First-principles data

When FePtNi₆ [No. 123] ((001) in-plane biaxial strain of -4.5%) is calculated with WC, the density of states within about 0.2 eV of the Fermi level is 1.257 states/eV per atom, the spin polarisation near the Fermi level is -61.28 % and the largest spin moment on one atom is 2.744 μB.
When GeSi2 [I-4m2] (-1% biaxial strain in the (001) plane) is calculated with MACE-MPA-0 (machine-learned potential) (remark: without LO-TO splitting), the highest zone-center phonon frequency is 399 cm⁻¹.
When Sc₂F₃Cl₃ [No. 187] is calculated with r²SCAN+rVV10, the theoretical smallest direct gap is 2.494 eV.
We ran DFT-r2SCAN on NbAl₂ [No. 139] (pressurized to 9 GPa) and found that its density of states within about 0.2 eV of the Fermi level is 0.564 states/eV per atom and its mean Fermi velocity is 5.576 10⁵ m/s.
When MoCo2 [Fd-3m] is calculated with LDA (VWN), the net magnetic moment is 0.41 μB per atom.
When L12 Pd₃Fe [No. 221] is calculated with DFT-PBEsol, the bulk modulus is 200 GPa. Experimentally, it has a bulk modulus of 183 GPa (atomically ordered cubic (Cu3Au type), high-pressure powder neutron diffraction).
We ran SevenNet-l3i5 (machine-learned potential) on Mn₃Ni₃BiP₂ [No. 174] and found that its lowest optical phonon at the zone centre (negative if imaginary) is 63.51 cm⁻¹.
When Ca2MgH4P2O10 [P-1] is calculated with DFT-PBEsol, the lattice constant a is 5.442 Å, the lattice constant b is 5.704 Å, the lattice constant c is 6.782 Å, the density is 2.983 g/cm³, the mean distance to the nearest neighbour is 1.485 Å and the shortest distance from Ca to its first shell of neighbours is 2.361 Å. Experiment gives it a = 5.734, b = 6.78, c = 5.441 Å (single crystal, single-crystal diffractometry, on the paper's own axes) and a density of 2.955 g/cm³ (collinsite, single crystal, calculated from X-ray cell).